Simulation summary

## K4Na2Al2As3P (space group P1, triclinic), neutral arsenic antisite on the aluminum site (AsAl), 24-atom cell, μ_i = μ_i(pure element)
PET-OMat-S (machine-learned potential) results
formation enthalpy: 1.8 eV

## Li4Cl3Br (space group R-3m, rhombohedral), (11-20) facet, 5.6 Å thick film
PBEsol results
IP: 5.8 eV

## CsAsF6 (space group R-3, rhombohedral), (11-20) facet, 11.1 Å thick film
LDA results
IP: 9.6 eV

## 3R-MoSe2 (space group R3m, rhombohedral), 2D sheet, 3 layers thick
LDA results
calculated smallest valence-to-conduction band gap at the same k-point: 1.411 eV
lab value: bulk MoSe2 (P63/mmc): smallest direct gap = 1.42 eV (bulk)

## Cu3Au-type MnPt3
r2SCAN results
net spin moment: 1.2 μB/atom
lab value: saturation moment per atom = 1.01 μB

## In2SeS (space group Cm, monoclinic), 2D sheet, 3 layers thick
PBE+D3(BJ) results
calculated band gap: 1.6 eV

## Mo2Te3S (space group Cm)
LDA results
remark: doubtful: it includes the strain energy of another functional's geometry
formation energy per atom: -0.5 eV per atom

## tetragonal CsReO4 (space group I41/amd, tetragonal), (001) facet, 7.3 Å thick film
r2SCAN results
surface energy σ: 0.1 J/m2

## CaBe2Ge2 (space group P4/nmm), (100) surface, 6.0 Å film
PW91 results
remark: doubtful: it includes the strain energy of another functional's geometry
surface energy σ: 0.9 J/m2

## alpha-cristobalite SiO2 (space group P41212), (001) surface, 5.3 Å film
HSE06@PBE results
electron affinity (EA): 3.7 eV
lab value: SiO2 (amorphous): electron affinity = 0.9 eV (300 K, approximate)

## PdNi2 (space group P-3m1)
PBE results
remark: without LO-TO splitting
highest-frequency Γ mode without LO–TO splitting: 255 cm^-1

## FePdNi (space group Imm2, orthorhombic), (010) facet, 8.8 Å thick film
LDA results
remark: doubtful: it includes the strain energy of another functional's geometry
surface energy σ: 2.7 J/m2

## CrGeTe2 (space group Pnnm), (100) surface, 6.8 Å film
PBE results
⟨d_NN⟩: 2.739 Å
distance between the top and bottom atomic planes of the slab: 6.333 Å
min. internuclear distance: 2.724 Å

## reidite (ZrSiO4) (space group I41/a)
HSE06 results
calculated smallest valence-to-conduction band gap at the same k-point: 6.042 eV

## Zr2Se3S (space group Cm)
PBE+D3(BJ) results
atomic volume: 24 Å3/atom

## NaFeAs (space group P4/nmm, tetragonal), (100) facet, 9.7 Å thick film
PBEsol results
remark: doubtful
density of states N(E) averaged over approximately E_F ± 0.2 eV: 0.884 states/eV per atom

## ZnHgS2 (space group Cm, monoclinic)
PBE+D3(BJ) results
remark: doubtful: it includes the strain energy of another functional's geometry
formation energy per atom: -0.5 eV per atom

## BiSb3Se4Te2, neutral Se vacancy (site 2 of 4) in a sheet, 20-atom cell
rev-vdW-DF2 results
IP: 5.1 eV

## CdZnSSe (space group P3m1, trigonal), neutral vacant zinc site (VZn), biaxially strained by -1.5% in the (0001) plane (ordered-cell indices), supercell of 36 atoms, chemical potentials of the pure elements
PBE results
remark: doubtful: it includes the strain energy of another functional's geometry
formation enthalpy: 2.1 eV

## LuYO2F2 (space group R3m), Cl substituting for F (next to 3 F, 1 Lu, 3 O and 3 Y), 1 in 8
HSE06@PBE results
calculated largest energy gap near the Fermi level: 7.109 eV
calculated energy separation between the highest filled and lowest empty states: 7.109 eV

## HfTaTe4 (space group P2/m, monoclinic)
LDA results
remark: doubtful: it includes the strain energy of another functional's geometry
formation energy per atom: -0.5 eV per atom

## FeCo2Pt3 (space group C2/m, monoclinic), (010) facet, 7.6 Å thick film
WC results
electron work function: 4.8 eV

## Zr2TaNb5N5 (space group Pmm2), Sn substituting for Nb (site 4 of 5), 1 in 10
PBE results
remark: doubtful: it includes the strain energy of another functional's geometry
substitution energy E_sub: 3.6 eV

## rock-salt SrTe, arsenic replacing tellurium (AsTe), 1/16 substitution
PBE results
remark: doubtful
substitution energy E_sub: 2.3 eV

## Al3GaO6 (space group Cm, monoclinic), neutral vacant oxygen site (VO) (site 2 of 6), 40-atom simulation cell
PBE results
calculated largest energy gap near the Fermi level: 2.755 eV
calculated energy separation between the highest filled and lowest empty states: 2.755 eV
lab value: Al3GaO6 (alloy, R-3c): band gap = 7.88 eV (film, XPS energy-loss onset)

## cubic Na3PS4, (001) facet, 6.9 Å thick film
PET-OMat-S+D3(BJ) (machine-learned potential) results
surface energy σ: 0.5 J/m2

## orthorhombic MgGeN2, (100) facet, 11.0 Å thick film
PBEsol results
electron affinity (EA): 3.5 eV

## Sb2STe2, neutral vacant sulfur site (VS) in a sheet, 35-atom simulation cell
PBE results
remark: doubtful
IP: 4.9 eV

## InGaS2 (space group P3m1, trigonal), 2D sheet, 2 layers thick
PBE+D3(BJ) results
⟨d_NN⟩: 2.443 Å
geometric thickness (center to center of the outermost atoms): 12.88 Å
average interlayer distance d: 7.818 Å

## alpha-quartz GeO2
HSE06@PBE results
calculated band gap: 5.0 eV
lab value: band gap = 6.6 eV (hexagonal, quartz type)

## 1T-LiTiS2 (space group P-3m1, trigonal), (10-10) facet, 11.7 Å thick film
r2SCAN results
density of states N(E) averaged over approximately E_F ± 0.2 eV: 0.354 states/eV per atom

## In3GaSe4 (space group Pm, monoclinic)
PBE+D3 results
remark: doubtful: the gap is so narrow that the bands may be inverted
effective mass of electrons: 0.07 m_e